[optB88-vdW] Ca4H6BrCl (C2/m): hole mass (harmonic mean over directions) = 0.263 m_e
[HSE06 hybrid DFT] Ba2ScBiO6 (barium scandium bismuth oxide) (R-3) (remark: doubtful): calculated band gap = 3.7 eV
[r2SCAN meta-GGA] Ba4As2HBr (R-3m), -1.5% biaxial strain in the (0001) plane: static dielectric constant = 17
[GGA-PBEsol] Ni-Ga-Sn compound Ni2Ga2Sn (P-3m1): lowest optical phonon at the zone centre (negative if imaginary) = 92.12 cm⁻¹
[PET-OMat-S (machine-learned potential)] Hf-Pd-Cu-Sn compound HfPdCuSn2 (I-4m2) (remark: without LO-TO splitting): highest zone-center phonon = 213 cm-1
[r2SCAN meta-GGA] RbAlPH (P63mc), +1.5% biaxial strain in the (0001) plane: volume = 22 Å³/atom
[EV93] K2AuCuS2 (potassium gold copper sulfide) (C2/m): calculated smallest direct gap = 1.712 eV
[BEEF-vdW] χ-WCo3, -2% uniaxial strain along [0001] (remark: doubtful): volume = 12 Å³/atom [expt.: unstrained WCo3 (P63/mmc): volume 11.69 Å³/atom (diffraction)]
[DFT-LDA] Mg-Pt-Zn compound Mg3PtZn2 (P4/mmm): density of states within about 0.2 eV of the Fermi level = 0.288 states/eV per atom
[GGA-PBEsol] In2Ga3AlP6 (indium gallium aluminum phosphide) (P3m1): volume = 22 Å³/atom
[optB88-vdW] HfZrTiSe6 (hafnium zirconium titanium selenide) (P312): volume = 25 Å³/atom
[r2SCAN meta-GGA] HfNiGa (I4mm): volume = 15 Å³/atom
[vdW-DF3-opt1] Na-Li-Bi compound Na2LiBi (P6_3/mmc): volume = 27 Å³/atom
[r2SCAN meta-GGA] K2HgSiSe4 (I-42m), -1.2% uniaxial strain along [001]: volume = 27 Å³/atom
[r2SCAN meta-GGA] ordered K0.5Na0.5ZnSb (P-3m1): electron effective mass = 0.09 m_e
[GW (G0W0@HSE06)] CaAg2GeS4 (I222), +1.5% uniaxial strain along [100], other dimensions held: calculated smallest direct gap = 2.352 eV
[r2SCAN meta-GGA] Sr2ScAlO6 (strontium scandium aluminum oxide) (Fm-3m): volume = 12 Å³/atom
[r2SCAN meta-GGA] DyAlO3 (R-3c): formation energy = -3.5 eV/atom [expt.: DyAlO3 (perovskite, Pnma): formation enthalpy -1794.6 kJ/mol (298 K)]
[GW (G0W0@PBE)] K2Sn2Se5S (P1): calculated band gap = 2.1 eV
[rVV10] TiMo2Se6 (titanium molybdenum selenide) (P3m1), -1% biaxial strain in the (0001) plane: density of states within about 0.2 eV of the Fermi level = 0.187 states/eV per atom, energy relative to the unstrained cell = 2.431 meV/atom, mean in-plane stress, positive in tension = -1.847 GPa
[GGA-PBEsol] PbCdSn2Te4 (lead cadmium tin telluride) (Pmmm): shear modulus (Hill average) = 24.11 GPa, Young's modulus (Hill average) = 62.00 GPa, highest zone-centre vibration of the computed cell = 115.8 cm⁻¹, Poisson's ratio (Hill average) = 0.286, longitudinal speed of sound in a polycrystal = 3.330 km/s, transverse speed of sound in a polycrystal = 1.824 km/s
[MACE-MPA-0 (machine-learned potential)] Cd2SnO4 (Pbam), +1.2% biaxial strain in the (100) plane: lowest optical phonon at the zone centre (negative if imaginary) = 67.47 cm⁻¹
[PET-OMat-S (machine-learned potential)] Hf2ZrGa3Al6 (Fmmm), at 2 GPa (remark: without LO-TO splitting): highest zone-center phonon = 328 cm-1
[PBEsol+DMFT] LaMnSbO6 (P312): calculated band gap = 3.0 eV